Calculated properties

Task: estimate the PET-OMat-S (machine-learned potential) result for In2Ga4Sb3As3 (space group P3m1).
Answer: mean atomic volume 28.9 A^3/atom

Task: estimate the PBEsol result for FeMnNi₉Pt (space group P4mm).
Answer: mean atomic volume 11.0 A^3/atom

Task: estimate the SCAN result for beta′-AgCd.
Answer: mean atomic volume 18.4 A^3/atom
In experiments on it, the volume is 18.46 Å³/atom (diffraction).

Q: What does PBEsol give for BGaK₂O₄ (space group F-43m) (at 2.5 GPa)?
A: The mean atomic volume is 13.2 A^3/atom.

Q: What does PBE give for CuLiN₂Pb (space group P-4m2)?
A: The mean atomic volume is 13.7 A^3/atom.

Task: estimate the r2SCAN result for CoGePdSi (space group Pm).
Answer: mean atomic volume 13.7 A^3/atom

Task: estimate the LDA result for CuPt-ordered Ga2AsSb (space group R3m) (-0.75% biaxial strain in the (0001) plane).
Answer: mean atomic volume 24.7 A^3/atom

Q: What does PBEsol give for NbNiSi₂ (space group Pmm2)?
A: The mean atomic volume is 13.6 A^3/atom.

Q: What does PET-MAD-S 1.6 (machine-learned potential) give for Cd2SnSe2Te (space group Imm2)?
A: The mean atomic volume is 26.0 A^3/atom.

Q: What does PET-OMAD-S (machine-learned potential) give for C₃Ta₂Zr (space group Immm)?
A: The mean atomic volume is 11.4 A^3/atom.

Q: What does PET-OMat-S (machine-learned potential) give for MoN₄Ti₃ (space group Cmmm)?
A: The mean atomic volume is 9.7 A^3/atom.

Q: What does PBEsol give for Al₂CoNi (space group P2/m)?
A: The mean atomic volume is 12.1 A^3/atom.

Q: What does SevenNet-l3i5+D3(BJ) (machine-learned potential) give for O₄SiZr (space group R-3m)?
A: The mean atomic volume is 22.8 A^3/atom.
As measured, O4SiZr (I41/amd) has a volume of 10.99 Å³/atom (diffraction).

Task: estimate the PBEsol result for YP2 (space group P6/mmm).
Answer: mean atomic volume 18.1 A^3/atom

Q: What does PBE+D3(BJ) give for AgFNY (space group P3m1)?
A: The mean atomic volume is 16.6 A^3/atom.

Task: estimate the CHGNet 0.3.0+D3(BJ) (machine-learned potential) result for Al₂SSe (space group P-6m2).
Answer: mean atomic volume 21.7 A^3/atom

Q: What does PBEsol give for beta-Mg₂O₇P₂?
A: The mean atomic volume is 10.7 A^3/atom.
In the lab, Mg2O7P2 (C2/m) shows a volume of 10.69 Å³/atom (diffraction).

Q: What does Stillinger-Weber (force field) give for ZnCd3S4 (space group P1)?
A: The mean atomic volume is 23.5 A^3/atom.

Q: What does EAM (force field) give for Cu₃Fe (space group P4/mmm) (remark: doubtful)?
A: The mean atomic volume is 11.9 A^3/atom.

Task: estimate the PBE result for BiNaS₂ (space group R-3m) (biaxial ε∥ = +1.6%, (0001) plane).
Answer: mean atomic volume 24.9 A^3/atom

Q: What does MACE-MPA-0 (machine-learned potential) give for FeNi₄Pd₂Pt (space group P4mm) (+0.75% [001] uniaxial strain)?
A: The mean atomic volume is 12.9 A^3/atom.

Task: estimate the SevenNet-l3i5 (machine-learned potential) result for CaO₆PbSn₂ (space group P4/mmm).
Answer: mean atomic volume 13.7 A^3/atom

Q: What does PBEsol give for O₅TiW (space group I4mm)?
A: The mean atomic volume is 17.4 A^3/atom.

Task: estimate the rSCAN result for F₄LiSc (space group R-3m).
Answer: mean atomic volume 11.0 A^3/atom

Task: estimate the PBEsol result for CuMgP₂Sr (space group P3m1).
Answer: mean atomic volume 20.5 A^3/atom

Task: estimate the PBE result for HgMgSe₂ (space group R3m).
Answer: mean atomic volume 28.8 A^3/atom

Task: estimate the PBE result for KO₃Ti (space group P4mm).
Answer: mean atomic volume 15.5 A^3/atom

Q: What does r2SCAN give for AlGa₃P₄ (space group Cm)?
A: The mean atomic volume is 20.3 A^3/atom.

Task: estimate the GFN1-xTB (tight binding) result for WZ InP (at 0.5 GPa).
Answer: mean atomic volume 26.5 A^3/atom
Experiment gives InP (F-43m) at ambient pressure a volume of 25.03 Å³/atom (diffraction).

Task: estimate the vdW-DF-C09 result for 1T-VTe2 (space group P-3m1).
Answer: mean atomic volume 24.9 A^3/atom
Experimentally, VTe2 (C2/m) has a volume of 24.47 Å³/atom (diffraction).

Q: What does WC give for CsK (space group Pm-3m)?
A: The mean atomic volume is 91.6 A^3/atom.

Q: What does PBEsol give for SSeV₂ (space group C2/m)?
A: The mean atomic volume is 14.0 A^3/atom.